Computed values

r2SCAN+U predicts that O6 V2 Zn1 in C2221, no. 20 has a theoretical band gap of 3.2 eV. As measured, O6 V2 Zn1 (C2/m) has a band gap of 2.09 eV (powder, diffuse reflectance).
HSE06 gives CsZn2(BO3)Cl2 in R32 a theoretical band gap of 5.6 eV.
HSE06 gives SmBi2O4Br in P4/mmm (remark: 4f levels left out) a theoretical band gap of 2.1 eV.
PBE predicts that B2 Cu2 S3 in C2/m, no. 12 has a theoretical band gap of 1.8 eV.